DFT results

Task: estimate the DFT-PBEsol result for trigonal Al3P2As (space group P3m1) (-1% strain applied along the [0001] axis).
Answer: volume 21.1 A^3/atom

Q: What does DFT-PBE give for a 2D sheet of PtSe2 (+1% in-plane biaxial strain)?
A: The lowest q = 0 optical phonon frequency ν_opt (minus sign if imaginary) is 169.0 cm-1.

Q: What does vdW-DF2 give for orthorhombic Cu2CsBr3 (space group Cmcm) (pressurized to 2 GPa)?
A: The computed E_gap is 1.69 eV.
When Cu2CsBr3 (Cmcm) at ambient pressure is measured, the optical gap is 3.89 eV (powder, photoluminescence excitation peak at room temperature).

Q: What does DFT-PBE give for orthorhombic ZrSrO3 (space group Pnma) (remark: doubtful: it includes the strain energy of another functional's geometry)?
A: The E_f is -3.26 eV per atom.
Experiment gives ZrSrO3 (Pnma) a formation enthalpy of -1768 kJ/mol, or -3.664 eV/atom (orthorhombic perovskite, powder, 298.15 K, emf third-law analysis combined with binary oxide data).

Q: What does DFT-PBEsol give for monoclinic VW2Ge2Si4 (space group C2/m)?
A: The E_f is -0.34 eV per atom.

Task: estimate the rigid-ion Morse (force field) result for NiO (space group P42/mnm).
Answer: volume 12.4 A^3/atom
In the lab, NiO (Fm-3m) shows a volume of 9.08 Å³/atom (diffraction).

Q: What does MACE-MPA-0 (machine-learned potential) give for orthorhombic RuZrSrBaO6 (space group Pmmm)?
A: The incompressibility is 158 GPa.

Q: What does DFT-r2SCAN give for orthorhombic AlCu2Ti3 (space group Pmmn)?
A: The unit-cell edge length a is 2.893 Å, the b-axis length is 8.630 Å, the c lattice constant is 7.149 Å, the ρ_calc is 5.538 g/cc, the average nearest-neighbor distance is 2.604 Å and the shortest Ti–neighbor distance in the first coordination shell is 2.700 Å.